compound, space group, system, method, result, observed
hexagonal Hf2AsTe, P63/mmc, -, r2SCAN meta-GGA, calculated Eg 0.0 eV, -
rhombohedral YAgO2, R-3m, -, HSE06 hybrid DFT, "Nv*K* (electrons, HSE06) 1.1; smallest principal electron effective mass (HSE06) 0.38 m_e; effective mass m* of electrons along the axis of largest mass from the HSE06 hybrid functional 0.96 m_e; assured Fermi surface complexity factor for electrons from HSE06 1.1; assured electron density-of-states effective mass (HSE06) 0.68 m_e; smallest vertical energy difference, up to 5 eV, between the electron band and the next band near the conduction band edge in HSE06 3.25 eV", -
FeAl2Si, P63/mmc, neutral Fe vacancy, r2SCAN meta-GGA, vacancy-induced Δμ_tot 0.00 μB, -
LuScO3, P63cm, -, r2SCAN meta-GGA, calculated Eg 3.4 eV, -
CsCuZrSe2S, Cmcm, -, r2SCAN meta-GGA, formation energy -1.4 eV per atom, -
trigonal CsRbSn2P2, P3m1, -, r2SCAN meta-GGA, density ρ 4.39 g cm⁻³; formation energy with respect to competing phases 18 meV/atom; E_coh 2.88 eV per atom, -
monoclinic bismuth orthotantalate (BiTaO4), C2/c, -, HSE06 hybrid DFT, magnetization M 0.0 Bohr magnetons per atom, -
ScNiCu2, Pmmn, -, r2SCAN meta-GGA, "spin polarization of the current (negative for minority spin) 0.00 %; minimum plasma frequency over all directions 3.81 eV; maximum plasma frequency over all directions 4.99 eV; ρλ product 13.1 10⁻¹⁶ Ω m²; minimum ρλ over the transport axes 11.6 10⁻¹⁶ Ω m²; resistivity × electron MFP, worst axis 16.3 10⁻¹⁶ Ω m²", -
Pt2GaSi3, R3m, -, r2SCAN meta-GGA, average volume per atom 16 Å3/atom, -
monoclinic BiTeSe, C2/m, "gap: HSE06, wavelength: 589, thickness: 500", "r2SCAN with spin-orbit coupling, by independent particles and with the shift to HSE06's gap, where absorption reaches 1 per μm", photon energy at α = 1 × 10⁴ cm⁻¹ including spin-orbit coupling (SOC) 0.55 eV, -
orthorhombic KW3Te3, Pnma, (001) slab, r2SCAN+rVV10, surface energy 0.2 J/m2, -
orthorhombic CaTa2O4, Cmcm, -, r2SCAN meta-GGA, incompressibility 189 GPa, -
rhombohedral dizinc titanate (Zn2TiO4), R-3, -, r2SCAN+rVV10, average volume per atom 14 Å3/atom, Zn2TiO4 (P4322): volume = 10.81 Å³/atom (diffraction)
trigonal Ba3Zn3(TeO6)(PO4)2, P321, -, r2SCAN+rVV10, incompressibility 90 GPa, -
SnNbO3F, Pna21, (100) surface, r2SCAN meta-GGA, surface energy 0.5 J/m2, -
PbTi3O7, C2/c, -, r2SCAN meta-GGA, density ρ 5.84 g cm⁻³; formation energy with respect to competing phases 38 meV/atom; E_coh 6.28 eV per atom, "PbTi3O7 (monoclinic, P21/m): density = 5790 kg/m³"